Computed values

| Compound | Space group | Case | expt. | Method | Remark | Result |
|---|---|---|---|---|---|---|
| Ti2Pt2GeSi | R3m | -2.25% uniaxial strain along [0001], other dimensions held | - | GLLB-SC | - | computed direct gap Eg,dir 1.786 eV |
| LaTiC | Pmmn | - | - | SG4 | - | V/N 20.0 Å³ per atom |
| K₂MgGeO₄ | I-4, No. 82 | - | - | HSE06+BSE | - | binding energy Eb of the lowest-energy direct exciton 0.855 eV; BSE refractive index at 589 nm 1.754 |
| monoclinic Cu₂GeS₃ | Cc, No. 9 | - | - | r²SCAN | - | V/N 18.3 Å³ per atom |
| SrNb₂O₆ | C2/m, No. 12 | - | SrNb2O6 (P21/c): static permittivity 28 (polycrystal, 92% dense, 295 K, dielectric spectroscopy) | PBEsol | - | static εr 15.5 |
| Pb₂MgI₆ | P-31m, No. 162 | - | - | PET-OMAD-S+D3(BJ) (machine-learned potential) | - | Voigt–Reuss–Hill shear modulus 7.65 GPa; Hill-averaged Young's modulus 20.16 GPa; second-order elastic constant C11 32.35 GPa; second-order elastic constant C12 12.73 GPa; second-order elastic constant C13 12.49 GPa; second-order elastic constant C33 27.29 GPa |
| In₂AlBAs₄ | Amm2, No. 38 | pressure: 1 GPa | - | PBEsol | - | computed bandgap 0.00 eV |
| TiRhCu₂ | I4/mmm, No. 139 | - | - | PBEsol | - | Debye temperature ΘD from the average sound velocity 394.0 K |
| Mg₃N₂ | P6₃/mmc, No. 194 | (0001) plane strained biaxially by +1% | - | r²SCAN | - | lowest Γ-point phonon frequency excluding acoustic modes (imaginary reported as negative) 145.3 1/cm; direction-averaged lattice contribution to the thermal conductivity at 300 K 10.59 W m⁻¹ K⁻¹; κL perpendicular to c at 300 K 8.723 W m⁻¹ K⁻¹; mean κ_lat of the monoisotopic crystal at T = 300 K 10.78 W m⁻¹ K⁻¹ |
| MgAgP | P4/nmm | - | - | PET-OMAD-S (machine-learned potential) | without LO-TO splitting | highest-frequency Γ mode without LO–TO splitting 325 1/cm |
| GeSeSO₈ | Cm, No. 8 | - | - | LDA | - | frequency of the highest optical mode at Γ in the computed cell 1360 1/cm; mixing energy relative to GeS₂O₈ and GeSe₂O₈ in the C2/m structure 3.217 meV per atom |
| Co₄Al₄Si₃Ge | I4mm, No. 107 | - | - | PBEsol+SOC | doubtful: it includes the strain energy of another functional's geometry | mixing energy relative to CoAlGe and CoAlSi in the P4/nmm structure 2.163 meV per atom |